Experiment gives GeF2 (P212121) a volume of 16.73 Å³/atom (diffraction).
Q: What does rev-vdW-DF2 give for tetragonal germanium difluoride (GeF₂) (No. 136)?
A: The mean atomic volume is 16 Å^3/atom.

Task: estimate the DFT (LDA) result for trigonal Sc₃BN₄ (No. 156).
Answer: mean atomic volume 12 Å^3/atom

Task: estimate the DFT (r2SCAN) result for cubic RuNiSi (No. 216).
Answer: mean atomic volume 14 Å^3/atom

Task: estimate the DFT (PBE) result for tetragonal CaCu₂Ge₂ (No. 139).
Answer: mean atomic volume 18 Å^3/atom

As measured, unstrained BaTiO3 (Pm-3m) has a volume of 12.86 Å³/atom (diffraction).
Task: estimate the DFT (PBEsol) result for cubic BaTiO3 (Pm-3m) (-1.6% biaxial strain in the (001) plane).
Answer: mean atomic volume 12 Å^3/atom

Experiment gives unstrained MgO (Fm-3m) a volume of 9.35 Å³/atom (300 K, diffraction).
Task: estimate the PET-MAD-S 1.6 (machine-learned potential) result for MgO (Fm-3m) (+2% uniaxial strain along [111]).
Answer: mean atomic volume 9 Å^3/atom

Q: What does DFT (r2SCAN) give for orthorhombic zinc tin nitride (No. 33)?
A: The mean atomic volume is 14 Å^3/atom.

In the lab, TaCo3 (Pm-3m) shows a volume of 12.36 Å³/atom (diffraction).
Q: What does AM05 give for L12 TaCo3 (Pm-3m)?
A: The mean atomic volume is 11 Å^3/atom.

In the lab, InP (F-43m) shows a volume of 25.27 Å³/atom (diffraction).
Task: estimate the PET-OMat-S (machine-learned potential) result for zinc-blende InP (F-43m).
Answer: mean atomic volume 26 Å^3/atom

Q: What does GFN1-xTB (tight binding) give for monoclinic Ga₇AlN₈ (No. 8) (-1% uniaxial strain along [010])?
A: The mean atomic volume is 13 Å^3/atom.

Task: estimate the PET-OMat-S (machine-learned potential) result for Pb2HfTiO6 (P4mm) (+1% biaxial strain in the (001) plane).
Answer: mean atomic volume 14 Å^3/atom

In experiments on SiC (R3m), the volume is 10.35 Å³/atom (diffraction).
Task: estimate the DFT (PBE) result for SiC (Imm2).
Answer: mean atomic volume 11 Å^3/atom

Q: What does PET-OMAD-S (machine-learned potential) give for monoclinic Al₆P₂As₃Sb (No. 8)?
A: The mean atomic volume is 23 Å^3/atom.

Q: What does SevenNet-l3i5 (machine-learned potential) give for naquite (iron monosilicide)?
A: The mean atomic volume is 11 Å^3/atom.

Q: What does PET-OMat-S (machine-learned potential) give for tetragonal BaMn₂Bi₂ (No. 139) (remark: doubtful: it relaxed to a cell whose proportions differ from the given one's by over 8%)?
A: The mean atomic volume is 29 Å^3/atom.

Q: What does rev-vdW-DF2 give for orthorhombic NiZnO₄ (No. 38)?
A: The mean atomic volume is 9 Å^3/atom.